Computed values

According to LDA+U, CrO₃ in Ama2, No. 40 has a calculated band gap Eg of 1.91 eV. Experiment gives it an optical gap of 2.0 eV (crystalline). At the PBEsol level, a two-dimensional crystal of ZrSnS₄ shows an electron affinity of 6.36 eV. According to PET-OMat-S (machine-learned potential), ordered InAl₀.₅Ga₀.₅O₃ in R3̄, No. 148 (at 15 GPa) has a mean atomic volume of 10.0 Å³ per atom. According to PBEsol, Fe₂GeC₄ in Fd3̄m, No. 227 has a magnetic moment per atom of 0.37 Bohr magnetons per atom. According to SevenNet-l3i5 (machine-learned potential), CaIrO3 in I4/mcm has a mean atomic volume of 11.9 Å³ per atom. When CaIrO3 (Cmcm) is measured, the volume is 11.29 Å³/atom (2 K, diffraction). According to MACE-MPA-0 (machine-learned potential), Sr₂TiNbO₆ in P4/mmm, No. 123 has an elastic modulus C44 of 76.33 GPa. At the vdW-DF-cx level, ordered Ba₀.₅Sr₀.₅TiO₃ in P4/mmm, No. 123 (+4.5% shear strain between [110] and [001]) shows a calculated band gap Eg of 1.74 eV. Experimentally, Ba0.5Sr0.5TiO3 (alloy, Pm-3m) has an optical gap of 3.05 eV (film, spin-coated at 5500 rpm on Si(100), annealed 850 C, reflectance Tauc plot). At the PBEsol level, ordered CuGa₀.₅Al₀.₅O₂ in P3̄m1, No. 164 shows a bulk elastic modulus of 174 GPa. According to PBE+D3(BJ), W3MoS8 in P-6m2 (+1.2% uniaxial strain along [0001]) (remark: without LO-TO splitting) has an ω_max(Γ) of 466 cm^-1. According to LDA, PtIrNi2Si2 in P3m1 has a ρ_calc of 12.19 g/cm³, an avg. NN distance rNN of 2.321 angstrom, an a of 3.882 angstrom, a unit-cell parameter c of 5.852 angstrom and an average Ir-site bond length (10 nearest neighbors) of 2.601 angstrom. At the PBE level, K2PtC2 in P-3m1 (+1.8% shear strain between [11-20] and [1-100]) shows a lowest zone-centre optic mode frequency (negative when imaginary) of 51.74 cm^-1. According to SevenNet-0+D3(BJ) (machine-learned potential), PbAl₂TiO₆ in P4/mmm, No. 123 (remark: without LO-TO splitting) has an ω_max(Γ) of 927 cm^-1. According to r2SCAN, AlBNP in P3m1 (-3% biaxial strain in the (0001) plane, other dimensions held) has a calculated band gap Eg of 1.09 eV. At the PBEsol level, HfSnO₄ in P4̄m2, No. 115 shows a calculated min. direct gap of 2.023 eV. At the PBE level, In₂GaP₂As in Imm2, No. 44 shows a calculated band gap Eg of 0.60 eV. At the PBEsol level, InNbO4 in Cmmm shows a ρ_calc of 6.099 g/cm³, an avg. NN distance rNN of 2.001 angstrom, an a of 6.763 angstrom, a b-axis lattice constant of 6.979 angstrom, a unit-cell parameter c of 3.135 angstrom and an average In-site bond length (6 nearest neighbors) of 2.155 angstrom. According to PBEsol, anatase-type ZrO₂ (-1% uniaxial strain along [001]) has an a of 4.014 angstrom, a unit-cell parameter c of 10.55 angstrom, a ρ_calc of 4.813 g/cm³, an avg. NN distance rNN of 2.069 angstrom, a shortest O–X distance (X in the first shell) of 2.069 angstrom and a largest O–ligand distance in the first coordination shell of 2.137 angstrom. Experimentally, unstrained ZrO2 (phase not stated) has a density of 6.1 g/cm³ (ceramic, hot isostatically pressed). According to PBE+U, Li₂CoMn₃O₈ in C2/m, No. 12 has a largest single-site spin moment (m_max) of 3.870 μ_B. At the PET-OMat-S (machine-learned potential) level, GeBiSbTe₄ in P2/m, No. 10 shows a bulk elastic modulus of 34 GPa. According to PBE, a sheet of HgI2 has an ionization potential of 6.21 eV. At the HSE06 level, SbGaN₂ in P3m1, No. 156 shows a calculated band gap Eg of 0.63 eV. According to PBE, GeSi2O6 in C222 (at 6 GPa) has a mean atomic volume of 14.4 Å³ per atom. According to LDA, CuAl₂B₆ in R3̄m, No. 166 (remark: doubtful: it includes the strain energy of another functional's geometry) has an E_f of 0.02 eV atom⁻¹. At the MACE-MPA-0 (machine-learned potential) level, AuMn in P4/nmm (remark: not the ground state) shows a mean atomic volume of 16.6 Å³ per atom.